First-principles data

AlBP₂ (P3m1, trigonal), ε_biax = -0.5% in the (112̄0) plane | DFT (PBEsol) | longitudinal wave velocity of the polycrystalline aggregate 8.866 km s⁻¹ | speed of sound (shear waves, polycrystal) 5.222 km s⁻¹ | Debye temperature from elastic wave velocities 689.0 K
TaNbN₂ (P6̄m2, hexagonal) | r2SCAN meta-GGA | elastic stiffness coefficient c44 238.7 GPa | VRH Poisson's ratio 0.214 | longitudinal wave velocity of the polycrystalline aggregate 7.623 km s⁻¹ | speed of sound (shear waves, polycrystal) 4.599 km s⁻¹ | Debye temperature from elastic wave velocities 684.5 K
alpha-GeTe (R3m), -1% biaxial strain in the (0001) plane | DFT (PBEsol) | Voigt–Reuss–Hill shear modulus 35.29 GPa | Hill-averaged Young's modulus 84.29 GPa | elastic stiffness coefficient c11 111.5 GPa | elastic stiffness coefficient c12 21.45 GPa | elastic stiffness coefficient c13 27.03 GPa [measured: unstrained GeTe (R3m): shear modulus = 20 GPa (resonant ultrasound spectroscopy at room temperature), Young's modulus = 50.9 GPa (resonant ultrasound spectroscopy at room temperature)]
Ba₂ZnN₂ (I4/mmm, tetragonal) | PBE+SOC (remark: doubtful: it includes the strain energy of another functional's geometry) | ΔHf -0.65 eV atom⁻¹
Ti2HfCN2 (I4mm) | DFT (PBE) (remark: doubtful: it includes the strain energy of another functional's geometry) | ΔHf -1.48 eV atom⁻¹
sodium hexafluorophosphate (NaPF₆) (Fm3̄m, cubic), ε_biax = +1.5% in the (001) plane | DFT (PBEsol) | minimum optical phonon frequency ω_min at the Γ point (imaginary modes negative) -31.21 cm^-1
rocksalt calcium sulfide, ε_biax = +1.6% in the (111) plane | DFT-LDA | volume 22.0 Å3/atom [measured: unstrained CaS (Fm-3m): volume = 23.03 Å³/atom (diffraction)]
C15 ZrMo₂ | r2SCAN meta-GGA | volume 18.2 Å3/atom [measured: volume = 18.36 Å³/atom (diffraction)]